First-principles data

hybrid DFT (HSE06) gives orthorhombic Cs₃AsO₂S₂ [Imm2, No. 44] a calculated lowest direct bandgap of 4.166 eV.

GW (G0W0 from HSE06) gives tetragonal LaYIn₂O₆ [P4/mmm, No. 123] a calculated lowest direct bandgap of 4.516 eV.

hybrid DFT (HSE06) gives tetragonal In₂MoO₆ [I-42m, No. 121] a calculated lowest direct bandgap of 3.965 eV.

DFT (r2SCAN) gives rhombohedral HfZr₃SnO₁₀ [R3m, No. 160] a calculated lowest direct bandgap of 3.689 eV.

hybrid DFT (HSE06) predicts that triclinic SrAsP₂ [P-1, No. 2] has a calculated lowest direct bandgap of 1.529 eV, a Hill shear modulus of 27.20 GPa, an E_Hill of 68.44 GPa, a Voigt-Reuss-Hill Poisson ratio ν_VRH of 0.258, an aggregate compressional wave velocity VP of 4.588 km/s and an isotropic aggregate VS of 2.620 km/s.

N12-SX predicts that WSSe [P3m1] (+1.5% biaxial strain in the (0001) plane) has a calculated lowest direct bandgap of 0.914 eV. When WSSe (alloy, P63/mmc) is measured, the optical gap is 1.77 eV (1 layer, micro-photoluminescence peak).

DFT (PBEsol) gives tetragonal K₂CdSiTe₄ [I-42m, No. 121] ((110)-plane biaxial strain: +1%) a calculated lowest direct bandgap of 0.998 eV.

GW (G0W0 from r2SCAN) predicts that antiperovskite Ca₃SnO [Pm-3m, No. 221] has a calculated lowest direct bandgap of 0.791 eV.